crystal & symmetry & case & functional & remark & result & lab value \\
\hline
molybdenum disulfide & - & 2D form, +1.5% uniaxial strain along the shortest lattice vector & DFT (PBEsol) & doubtful: the k-points may have missed a band edge, or a crossing of bands & electron affinity 4.27 eV & - \\
anatase hafnium oxide & - & under an applied pressure of 9 GPa & DFT (PBEsol) & - & volume 13.3 Å³/atom & HfO2 (P21/c) at ambient pressure: volume = 11.53 Å³/atom (diffraction) \\
rock-salt silver fluoride & Fm-3m, No. 225 & -2.4% uniaxial deformation along [001] & optB88-vdW & doubtful; without LO-TO splitting & top optical phonon 211 cm-1 & unstrained AgF (Fm-3m): zone-centre TO phonon = 176 cm⁻¹ (low temperature) \\
CdHg3S3Te & P3m1 & - & r2SCAN meta-GGA & - & lowest optical phonon at the zone centre (negative if imaginary) 11.02 cm⁻¹ & - \\